Computed values

crystal & space group & case & functional & remark & result & experiment \\
\hline
brucite-type FeH$_2$O$_2$ & - & sheet, 3 ML & LDA+U & doubtful: the run may have ended in a false, metastable or unconverged electronic or spin state & largest spin moment on one atom 3.522 μB & - \\
Ga2NP & Pmn21 & (100) surface, 5.2 Å film & PBE+D4 & - & calculated smallest direct gap 1.607 eV & - \\
scheelite-type barium tungstate (001) & I4$_1$/a, #88 & slab thickness = 12.9 Å & PBE & - & electron affinity 2.42 eV & - \\
monoclinic ordered In$_{0.5}$Ga$_{0.5}$BSb$_2$ & Cm, #8 & - & PBEsol & doubtful: it includes the strain energy of another functional's geometry & energy of formation 0.36 eV/atom & - \\
Ga8Te3Se4S & P3m1 & Al substituting for Ga (site 3 of 8), 1 in 24 & HSE06@PBE & - & calculated widest gap near the Fermi level 0.917 eV; calculated gap between filled and empty levels 0.917 eV & - \\
alpha-quartz silica (0001) & - & slab thickness = 5.5 Å & r2SCAN & - & ionization energy 8.59 eV & SiO2 (amorphous): ionisation energy = 9.4 eV \\
orthorhombic Ge$_3$Pt$_2$ (100) & Pnma, #62 & slab thickness = 8.2 Å & PW91 & - & density of states within about 0.2 eV of the Fermi level 0.584 states/eV per atom & - \\
zinc blende cadmium telluride (110) & F$\bar{4}$3m, #216 & slab thickness = 11.5 Å & PBE & - & ionization energy 5.20 eV & ionisation energy = 5.8 eV ((110) face) \\
trigonal ordered In$_{0.75}$Ga$_{0.25}$Se$_{0.5}$S$_{0.5}$ & P3m1, #156 & point defect Al$_{\mathrm{Ga}}$, (0001)-oriented, in-plane biaxial strain of -3%, 1 of 4 sites doped & PBE+D3(BJ) & - & lattice constant a 3.770 Å; lattice constant c 16.61 Å; mean distance from the doped site to its 4 nearest neighbours 2.491 Å; change in volume per atom 0.059 % & - \\
CdFeBr4 & - & sheet & PBE & - & calculated band gap 0.00 eV & - \\
arsenopyrite-type RuSbTe (001) & - & slab thickness = 9.1 Å & SevenNet-l3i5 (machine-learned potential) & - & surface energy 0.69 J/m2 & - \\
orthorhombic ordered InSe$_{0.5}$S$_{0.5}$ (100) & Pmn2$_1$, #31 & slab thickness = 8.1 Å & RPBE & doubtful: it includes the strain energy of another functional's geometry & surface energy -0.14 J/m2 & - \\
tetragonal CNZr$_2$ (110) & P4/mmm, #123 & slab thickness = 9.2 Å & PBEsol & - & surface energy 1.61 J/m2 & - \\
TiWAl & Fmm2 & (001) surface, 7.0 Å film & PBEsol & - & mean distance to the nearest neighbour 2.646 Å; distance between the film's outermost nuclei 5.045 Å; shortest distance between two atoms 2.504 Å & - \\
rhombohedral GaInSe$_3$ & R3m, #160 & sheet, 1 layer thick & PBE+D3(BJ) & - & energy of formation -0.46 eV/atom & - \\
AuTlGa & Imma & - & PBE & - & mean distance from Ga to its 15 nearest neighbours 3.444 Å & - \\